DFT results

GGA-PBE run on Cs2NbF6 (P-3m1) finished: density of states within about 0.2 eV of the Fermi energy = 1.141 states/eV per atom
GW (G₀W₀@PBE) run on zinc blende AlP (F-43m), -4.5% uniaxial strain along [110] finished: calculated minimum direct band gap = 3.834 eV; vs measured: unstrained AlP (zincblende, F-43m): smallest direct gap = 3.62 eV (300 K, excitonic gap, photoluminescence)
rSCAN run on Mg2ZrTiO6 (Amm2) (remark: doubtful: it includes the strain energy of another functional's geometry) finished: E_f = -3.06 eV per atom
PBE0@PBE run on YAgTe2 (P-421m), +1% uniaxial strain along [110] finished: calculated band gap Eg = 2.32 eV
GGA-PBEsol run on ordered AlP0.75As0.25 (Pm) finished: E_f = -0.53 eV per atom
GFN1-xTB (tight binding) run on Ga4Al2As5Sb (Pm) finished: cell volume per atom = 24.0 A^3/atom
PBE0@PBE run on GaAl2N3 (C222), +2% biaxial strain in the (100) plane finished: calculated minimum direct band gap = 4.973 eV; vs measured: GaAl2N3 (alloy, P63mc): band gap = 4.87 eV (film, optical transmittance and reflectance)
PET-OMAD-S (machine-learned potential) run on ZrAl3-type Pd3Tl (I4/mmm), +1.5% biaxial strain in the (110) plane finished: ΔE vs. the undeformed cell = 4.121 meV per atom, mean in-plane normal stress in the tension-positive convention = 2.752 GPa
r²SCAN run on ordered InP0.5Sb0.5 (R3m), +2% biaxial strain in the (0001) plane (remark: doubtful) finished: density of states within about 0.2 eV of the Fermi energy = 0.035 states/eV per atom
GGA-PBE run on ordered Hf0.5Ti0.5S2 (Cmmm), +4.5% biaxial strain in the (001) plane finished: maximum first-shell Ti–neighbour separation r_max = 2.657 angstrom, out-of-plane strain ε⊥ for the (001) orientation = -2.818 %
WC run on IrPtO4 (P-3m1), +1.6% biaxial strain in the (0001) plane finished: density of states within about 0.2 eV of the Fermi energy = 0.462 states/eV per atom
PET-OMAD-S+D3(BJ) (machine-learned potential) run on TiSn3O8 (I-42m) finished: cell volume per atom = 10.8 A^3/atom